PBE run on CoPd2Si6 (space group Immm, No. 71) finished: formation energy per atom = -0.29 eV/atom
PET-OMAD-S (machine-learned potential) run on Zr5SiN8 (space group R-3m, No. 166) (remark: without LO-TO splitting) finished: top zone-centre optical mode = 803 cm^-1
PBEsol run on B20 CoGe (space group P213), at 2 GPa finished: calculated electronic band gap = 0.00 eV [lab value: CoGe (P213) at ambient pressure: band gap = 0 eV (metallic, no gap)]
PBEsol run on CaPd2P2 (space group I4/mmm, No. 139) finished: V/N = 16.3 Å^3/atom
WC run on Nb (space group Im-3m) finished: DOS within ~0.2 eV of E_F = 1.532 states/eV per atom, average band velocity magnitude at E_F = 5.554 10⁵ m/s
PBE run on GaAlO3 (space group Cm), -2% biaxial strain in the (010) plane finished: effective mass of electrons = 0.31 m_0
MACE-MPA-0+D3(BJ) (machine-learned potential) run on ordered RbAgSi0.5Ge0.5O3 (space group C2, No. 5) (remark: without LO-TO splitting) finished: top zone-centre optical mode = 945 cm^-1
PBE run on InAl2BN4 (space group P3m1, No. 156) finished: harmonic average of the effective mass of holes over crystal directions = 0.705 m_0
PBE run on CSi11 (space group P3m1) finished: formation energy per atom = 0.16 eV/atom
MACE-MPA-0 (machine-learned potential) run on TiCoAl2 (space group Fm-3m, No. 225), keeping the FeCoAl2 lattice finished: G_Hill = 94.84 GPa, VRH Young's modulus = 255.8 GPa, elastic stiffness c11 = 359.3 GPa, elastic stiffness c12 = 243.4 GPa, elastic stiffness c44 = 131.9 GPa, ν_VRH = 0.349
PBE run on Y3Co2Ni7 (space group R-3m) finished: maximum local spin moment = 1.410 μ_B
PBE run on PbSrSn2O6 (space group P4mm, No. 99) (remark: doubtful; without LO-TO splitting) finished: top zone-centre optical mode = 686 cm^-1
r2SCAN run on Ag3As (space group Pmm2, No. 25) finished: V/N = 17.9 Å^3/atom
PET-OMAD-S (machine-learned potential) run on ordered In0.5Ga0.25Al0.25Sb0.25As0.75 (space group Pmm2, No. 25), uniaxially strained by -1% along [010] finished: V/N = 26.7 Å^3/atom
MACE-MPA-0 (machine-learned potential) run on ordered Mg0.5Zn0.5O (space group P4/mmm, No. 123) finished: V/N = 9.9 Å^3/atom
GFN1-xTB (tight binding) run on ordered WS1.75Se0.25 (space group P3m1, No. 156), uniaxially strained by +1.6% along [1-100] finished: V/N = 17.4 Å^3/atom
PBE0@PBE run on ordered Cd0.5Zn0.5WO4 (space group P2, No. 3), biaxially strained by -2% in the (001) plane finished: calculated electronic band gap = 5.39 eV
r2SCAN run on Ge2ZnH6 (space group I4/mmm, No. 139) finished: calculated electronic band gap = 0.00 eV
PET-MAD-S 1.6+D3(BJ) (machine-learned potential) run on ordered InP0.25As0.5Sb0.25 (space group Cm, No. 8) finished: θ_D from the mean sound velocity = 228.7 K
PBE run on Ge2CO6 (space group C222, No. 21) finished: unit-cell parameter a = 5.082 Å, unit-cell parameter b = 8.589 Å, unit-cell parameter c = 5.532 Å, density ρ = 3.484 g/cm^3, mean NN distance = 1.552 Å, distance from carbon to the closest atom in its first coordination shell = 1.392 Å
PET-OMat-S (machine-learned potential) run on Hf3TiO8 (space group C222) finished: V/N = 13.5 Å^3/atom
PET-OMat-S (machine-learned potential) run on Mo2CrN3 (space group Cmc21, No. 36) finished: G_Hill = 177.3 GPa, VRH Young's modulus = 442.0 GPa, ν_VRH = 0.247, isotropic aggregate V_P = 7.973 km/s, shear sound speed (polycrystalline) = 4.624 km/s, θ_D from the mean sound velocity = 720.2 K
r2SCAN run on ordered Ta0.75Nb0.25NO (space group Cm, No. 8), biaxially strained by +1% in the (001) plane finished: unit-cell parameter a = 13.22 Å, unit-cell parameter b = 3.900 Å, unit-cell parameter c = 6.713 Å, density ρ = 7.624 g/cm^3, mean NN distance = 1.948 Å, distance from tantalum to the closest atom in its first coordination shell = 1.913 Å
CHGNet 0.3.0 (machine-learned potential) run on ordered Sr0.5Ca0.5TiO3 (space group I-42m, No. 121), uniaxially strained by -0.5% along [110] finished: ΔE vs. the undeformed cell = -0.182 meV per atom, uniaxial stress (tension positive) = -0.500 GPa